Computed values

Compound	Space group	expt.	Functional	Volume [Å3/atom]
KPd2Ge	P63/mmc	-	r²SCAN	24
η-Zn2Mg	P63/mmc	volume = 16.23 Å³/atom (diffraction)	r²SCAN	16
PaScS4	C2/m	-	rev-vdW-DF2	25
RbLaIr4Si4	P4/mmm	-	r²SCAN	20
Hf3Ba8Sb4O24	Pm-3m	-	r²SCAN	15
InNaK2Sb2	Ibam	-	r²SCAN	35
NaFeCO6Se	R3	-	r2SCAN+U+rVV10	11
KInSb2	P42/mnm	-	r2SCAN+rVV10	36
ordered SnTe0.25S0.75	R3	-	r2SCAN+rVV10	29
BiBa2LiSe	P63/mmc	-	r2SCAN+rVV10	34
copper metaborate CuB2O4	-	volume = 8.82 Å³/atom (diffraction)	r²SCAN	9
Ca8Ga12O27	R3m	-	HSE	16
Nb8KO14	Pbam	-	r²SCAN	12
TiMg2O4	Pnma	-	r²SCAN	11
Ru3Ba6O14	P3	-	r²SCAN	18
Zn4CdTe4S	Imm2	-	r2SCAN+rVV10	27